| Compound | Space group | Case | measured | Theory | Remark | Result |
|---|---|---|---|---|---|---|
| Au | - | - | longitudinal speed of sound = 3240 m/s (293 K, hard drawn), transverse speed of sound = 1.2 km/s (polycrystal, 295 K), Debye temperature = 164 K (calorimetric, from T-cubed law below 20 K) | PET-MAD-S 1.6 (machine-learned potential) | - | longitudinal sound speed in the polycrystalline material 2.834 km/s; transverse acoustic velocity v_T in polycrystalline form 1.097 km/s; elastic Debye temperature θ_D 141.7 K |
| InTiF4 | P-43m | - | - | r2SCAN meta-GGA | - | net magnetic moment μ 0.17 μB per atom |
| CuAu-ordered Ga₂SbAs | P-4m2, no. 115 | +1.5% equibiaxial strain in (100) | - | PW91 | - | strain energy 4.295 meV atom⁻¹; mean in-plane stress σ_∥ (positive = tensile) 1.634 GPa |
| NbWAl₁₀ | P312, no. 149 | - | - | PET-OMat-S (machine-learned potential) | without LO-TO splitting | maximum zone-center phonon frequency (no LO-TO splitting) 372 1/cm |
| Pb₂Zr₇O₁₆ | R-3, no. 148 | - | - | DFT (PBE) | doubtful | harmonic average of the effective mass of holes over crystal directions 1.001 m0 |
| ZrNbO₄ | Pmc2₁, no. 26 | - | - | WC | - | calculated energy band gap 0.00 eV |
| PbTaO₃ | Pm-3m, no. 221 | at a pressure of 20 GPa | - | r2SCAN meta-GGA | - | D(E) averaged from about 0.2 eV below to about 0.2 eV above E_F 0.388 states/eV per atom |
| FeTi2S2Se2 | C2/m | - | - | SevenNet-0 (machine-learned potential) | - | average volume per atom 17.5 Å³ per atom |
| β-cristobalite SiO₂ | Fd-3m, no. 227 | - | a = 7.131 Å (high-cristobalite, high-temperature form), density = 2.2 g/cm³ (β-cristobalite) | DFT (PBEsol) | - | unit-cell edge length a 7.420 angstrom; density 1.954 g/cm^3; mean nearest-neighbor separation 1.607 angstrom |
| Ge₅HfN₈ | Pm, no. 6 | - | - | DFT (PBE) | - | average volume per atom 13.7 Å³ per atom |
| In₂Ga₂P₃As | Pm, no. 6 | - | - | DFT (PBEsol) | - | harmonic average of the effective mass of holes over crystal directions 0.139 m0 |
| Zr₂CP | P4/mmm, no. 123 | - | - | MACE-MPA-0 (machine-learned potential) | - | formation energy per atom -0.88 eV atom⁻¹ |
| AuCuAl₂ | P-3m1, no. 164 | - | - | DFT (PBE) | - | lowest optical phonon frequency at Γ (imaginary shown as negative) 95.15 1/cm |
| Cs2RbBiF6 | Fm-3m | +0.8% biaxial strain in the (001) plane | - | r2SCAN meta-GGA | - | density 4.681 g/cm^3; mean nearest-neighbor separation 2.542 angstrom; shortest Cs–X distance (X in the first shell) 3.484 angstrom; longest Cs–neighbour distance in the first coordination sphere 3.501 angstrom; (001) out-of-plane strain -0.251 % |
| TiTaSi₄ | P2₁/m, no. 11 | biaxially strained by +1% in the (001) plane, cell otherwise fixed | - | PET-OMAD-S (machine-learned potential) | - | strain energy 2.868 meV atom⁻¹; mean in-plane stress σ_∥ (positive = tensile) 3.163 GPa |
| KLaHfNbO₆ | F-43m, no. 216 | - | - | TPSS | - | calculated energy band gap 0.00 eV |
| CaRh₂ | Fd-3m, no. 227 | at a pressure of 7.5 GPa | - | DFT (PBE) | - | average volume per atom 17.1 Å³ per atom |
| hexagonal GaS | - | +3% equibiaxial strain in (0001) | - | DFT-LDA | - | strain energy 16.30 meV atom⁻¹; mean in-plane stress σ_∥ (positive = tensile) 4.002 GPa |
| Li₂NiW₂O₈ | P-1, no. 2 | +2% equibiaxial strain in (010) | Li2NiW2O8 (P-1): a = 4.903, b = 5.597, c = 5.836 Å (powder XRD, on the paper's own axes) | DFT (PBE) | - | unit-cell edge length a 5.054 angstrom; lattice constant b 5.616 angstrom; length of lattice vector c 6.002 angstrom; density 6.674 g/cm^3; mean nearest-neighbor separation 1.903 angstrom; shortest W–X distance (X in the first shell) 1.794 angstrom |
| TlSe-type KInS₂ | I4/mcm, no. 140 | - | - | DFT (PBEsol) | without LO-TO splitting | maximum zone-center phonon frequency (no LO-TO splitting) 334 1/cm |
| Mg₂Cd₂Te₃Se | C2, no. 5 | - | - | DFT (PBEsol) | - | average volume per atom 32.0 Å³ per atom |
| Pt₃Ni₃P₂ | P-4m2, no. 115 | - | - | r2SCAN meta-GGA | - | D(E) averaged from about 0.2 eV below to about 0.2 eV above E_F 0.839 states/eV per atom |
| HfSSe | P63mc | - | - | PBE+D3(BJ) | - | average volume per atom 22.7 Å³ per atom |
| TiCu | P-6m2 | - | - | PET-OMat-S (machine-learned potential) | - | elastic stiffness coefficient c11 102.4 GPa; elastic stiffness coefficient c12 151.8 GPa; elastic stiffness coefficient c13 95.95 GPa; elastic stiffness coefficient c33 199.7 GPa; elastic stiffness coefficient c44 23.30 GPa |